{"compound": "ordered SiTe₀.₅S₀.₅", "space_group": "P2₁, monoclinic", "system": "temperature: 900, bands: hse06, carriers: holes, doping: 19", "method": "AMSET without the carriers' screening of phonons (r²SCAN's bands fitted to HSE06's, with spin-orbit coupling)", "AMSET thermopower at 900 K for 10¹⁹ cm⁻³ hole doping [uV/K]": 520, "AMSET power factor S²σ at optimal hole doping at 900 K [μW/(cm K²)]": 19.7, "p-type PF_max (AMSET, best axis, 900 K) [μW/(cm K²)]": 53.2, "AMSET peak σS² along the most favorable axis divided by σS² along the least favorable axis at equal p-type doping and 900 K": 169.4, "figure of merit zT at 900 K and optimal hole doping, using an assumed value of κl": 1.11}
{"compound": "columbite-type nickel metavanadate", "method": "r²SCAN+U", "compression modulus [GPa]": 168}
{"compound": "magnesium antimonide", "space_group": "I4₁/acd, tetragonal", "expt.": "Mg3Sb2 (P-3m1): formation enthalpy -68.1 kcal/mol", "method": "r²SCAN", "formation energy [eV per atom]": -0.52}
{"compound": "Ga₂SnV₄O₁₀F₂", "space_group": "Cm, monoclinic", "method": "r²SCAN+U", "remark": "the magnetic order is undecided", "max. atomic moment [μ_B]": 1.53, "magnetisation μ0M [T]": 0.18, "min(E_non-FM) − EFM [meV per magnetic atom]": -2}
{"compound": "Sc3NbN4", "space_group": "P63/mmc", "method": "r²SCAN", "net magnetic moment μ [μB per atom]": 0.00}
{"compound": "CuNb₃O₈", "space_group": "Ibam, orthorhombic", "expt.": "CuNb3O8 (P21/c): smallest direct gap 1.45 eV (powder, optical absorption edge)", "method": "HSE06", "theoretical Eg^dir [eV]": 1.95}
{"compound": "NaCl-type cadmium telluride", "system": "(3 3 1) surface", "expt.": "CdTe (F-43m): work function 5.7 eV", "method": "r²SCAN+rVV10", "workfunction [eV]": 5.14}
{"compound": "InSnTaO6", "space_group": "P321", "method": "r²SCAN", "clamped-ion permittivity ε∞ computed with the r2SCAN functional": 4.49}
{"compound": "johachidolite CaAlB₃O₇", "method": "r²SCAN", "net magnetic moment μ [μB per atom]": 0.00}
{"compound": "Mg₂Ni₄Cr₃Mo₃O₂₄", "space_group": "Amm2, orthorhombic", "system": "(0 1 0) surface", "method": "r²SCAN", "surface energy γ [J m-2]": 0.90}
{"compound": "ordered CuGa₀.₅Al₀.₅Se₂", "space_group": "Pc, monoclinic", "method": "r²SCAN", "ρ_calc [g cm⁻³]": 5.15, "E_hull (compound itself excluded from the hull) [meV/atom]": 9, "cohesive energy [eV per atom]": 3.70}
{"compound": "Ba₇Bi₈O₂₄", "space_group": "I4̄, tetragonal", "method": "r²SCAN, from the optical spectrum", "Drude plasma energy ħω_p [eV]": 2.50}
{"compound": "AlSi7C7N", "space_group": "R3m", "method": "HSE06", "volume [Å³ per atom]": 10.3}
{"compound": "Pt₃TiO₈", "space_group": "R3̄m, rhombohedral", "method": "optB86b-vdW", "ρ_calc [g cm⁻³]": 8.74, "E_hull (compound itself excluded from the hull) [meV/atom]": 139}
{"compound": "magnesium ditelluride", "space_group": "Pnnm, orthorhombic", "method": "HSEsol, of the electrons alone, at long wavelengths", "optical anisotropy Δn": 0.503, "RI": 2.871}
{"compound": "Sc₃Ga₄O₁₀", "space_group": "R3̄m, rhombohedral", "method": "r²SCAN", "compression modulus [GPa]": 98}